Computed values

When tetragonal potassium tantalum hydride KTaH6 [No. 115] (non-spin-polarized) is calculated with GGA-PBE, the calculated density is 4.22 g/cm³ and the E_coh per atom is 2.78 eV per atom.
When rhombohedral U5As2S3 [No. 166] is calculated with r²SCAN, the E_f is -1.5 eV per atom.
We ran r2SCAN+rVV10 on orthorhombic bismuth chromium oxide Bi6Cr2O15 [No. 37] and found that its net spin moment is 0.0 μB/atom.
We ran r²SCAN on monoclinic molybdenum phosphide MoP4 [No. 15] and found that its net spin moment is 0.0 μB/atom.
We ran GGA-PBE on tetragonal tantalum rhodium boride Ta2RhB2 [No. 128] and found that its net spin moment is 0.0 μB/atom.
When orthorhombic rubidium palladium chromium fluoride RbPdCrF6 [No. 74] is calculated with r2SCAN+U, the mean atomic volume is 16 Å³ per atom.
We ran HSE on orthorhombic Fe2BaOS2 [No. 59] and found that its theoretical direct gap Eg^dir is 2.96 eV.
When rhombohedral manganese selenide Mn2Se3 [No. 167] is calculated with r²SCAN, the E_f is -0.7 eV per atom.
We ran r²SCAN on hexagonal sodium copper manganese oxide NaCuMn2O6 [No. 193] and found that its calculated density is 4.04 g/cm³ and its E_coh per atom is 4.53 eV per atom.
We ran r2SCAN+U on monoclinic potassium cobalt fluoride KCoF4 [No. 12] and found that its theoretical direct gap Eg^dir is 2.74 eV.
When monoclinic lithium scandium zirconium oxide LiScZrO4 [No. 13] is calculated with the RPA on formation and cohesion (on PBEsol's orbitals), the RPA cohesive energy is 6.33 eV per atom.
We ran r2SCAN+U on tetragonal zinc nickel manganese fluoride ZnNiMnF6 [No. 102] and found that its net spin moment is 0.3 μB/atom.
We ran r2SCAN+rVV10 on triclinic nickel vanadium oxide Ni5V2O12 [No. 2] and found that its maximum on-site magnetic moment is 1.61 μ_B, its saturation magnetisation μ_0M_s is 0.00 T and its energy of the lowest non-ferromagnetic order relative to the ferromagnetic state is -17 meV per magnetic atom.
We ran r²SCAN on monoclinic Na2SiSe3 [No. 12] and found that its mean atomic volume is 26 Å³ per atom.
When orthorhombic praseodymium molybdenum oxide PrMoO3 [No. 62] is calculated with r2SCAN+U (remark: 4f moments left out), the net spin moment is 0.0 μB/atom.
When hexagonal CeNiGa intermetallic [No. 189] is calculated with r²SCAN, the B0 is 101 GPa.
We ran r2SCAN linear response, Monte Carlo on cubic cobalt silicide Co3Si [No. 225] (transition: Curie) and found that its linear-response Curie temperature TC is 1132 K.
When rhombohedral GaBa3GeH5 [No. 160] is calculated with HSE, the theoretical direct gap Eg^dir is 1.18 eV.
When tetragonal BeSiP2 [No. 122] is calculated with diffusion Monte Carlo on cohesion (with LDA's fixed nodes, against r2SCAN+rVV10), the ΔE_coh (DMC − DFT) is -0.27 eV per atom.
When hexagonal barium iron oxide BaFe2O4 [No. 189] (transition: Néel) is calculated with r2SCAN+U fit to orders, the Weiss temperature θ from a fit to spin-configuration energies is -1369 K, the magnon bandwidth from energy mapping is 134 meV and the magnon velocity from energy mapping is 37.1 km s⁻¹.
We ran r²SCAN on HfIr2Sn2Sb [P3m1] and found that its theoretical bandgap is 0.0 eV.
When monoclinic cobalt iron molybdenum oxide CoFe3Mo4O16 [No. 8] is calculated with r2SCAN+U (remark: the magnetic order is undecided), the net spin moment is 0.0 μB/atom.
When tetragonal beryllium indium telluride BeIn2Te4 [No. 82] is calculated with HSE, the theoretical bandgap is 1.6 eV.
We ran the RPA on formation and cohesion (on PBEsol's orbitals) on orthorhombic strontium silicide SrSi [No. 62] and found that its energy of formation from the elements within the RPA is -0.49 eV per atom and its RPA cohesive energy is 3.41 eV per atom. Measurements on SrSi (Cmcm) find a formation enthalpy of -103.4 kJ/mol, or -0.5358 eV/atom (powder, 298 K, Knudsen effusion mass spectrometry and weight loss).